Simulation summary

1. BiInSb4Te9, 2D sheet, -0.8% in-plane biaxial strain: HSE06@PBE computed band gap 0.66 eV
2. Ag6InSn (P4/mmm), biaxial ε_∥ = +3%, (001) plane: PET-OMat-S (machine-learned potential) volume 19.4 Å³ per atom
3. Ge11Sn3 (Cm): r2SCAN meta-GGA volume 25.3 Å³ per atom
4. ScInN2 (P3m1): PET-OMAD-S (machine-learned potential) (remark: without LO-TO splitting) top optical phonon 574 cm⁻¹
5. cubic BaZrO3 (Pm-3m), +1.5% biaxial strain in the (001) plane: AM05 computed smallest direct gap 3.232 eV [measured: unstrained BaZrO3 (cubic perovskite, Pm-3m): smallest direct gap = 4.89 eV (UV-visible transmittance)]
6. Ga5Al3Se6S2 (P3m1), +2% biaxial strain in the (0001) plane, other dimensions held: HSE06@PBE computed smallest direct gap 1.378 eV
7. CoWP (Pnma), +4.5% [100]/[010] shear strain: DFT (PBE) mean distance to the nearest neighbour 2.254 Å, shortest distance from W to its first shell of neighbours 2.386 Å, longest distance from W to its first shell of neighbours 3.093 Å
8. CsRbGe2Cl6 (Pm), +1.6% uniaxial strain along [100], other dimensions held: DFT (PBEsol) mean distance to the nearest neighbour 2.548 Å, shortest distance from Ge to its first shell of neighbours 2.329 Å, longest distance from Ge to its first shell of neighbours 2.338 Å
9. Ga2Al2NSb3 (P-4m2): DFT (PBE) density of states within about 0.2 eV of the Fermi level 0.210 states/eV per atom
10. YSc2Al2N5 (R3m): HSEsol computed band gap 1.29 eV
11. lanthanum manganite (Pm-3m): DFT (PBE) volume 12.0 Å³ per atom [measured: LaMnO3 (Pnma): volume = 12.12 Å³/atom (diffraction)]
12. W6Mo (R-3): r2SCAN meta-GGA lattice constant a 11.87 Å, lattice constant c 2.742 Å, density 17.85 g/cm³, mean distance to the nearest neighbour 2.742 Å, shortest distance from W to its first shell of neighbours 2.742 Å, longest distance from W to its first shell of neighbours 2.749 Å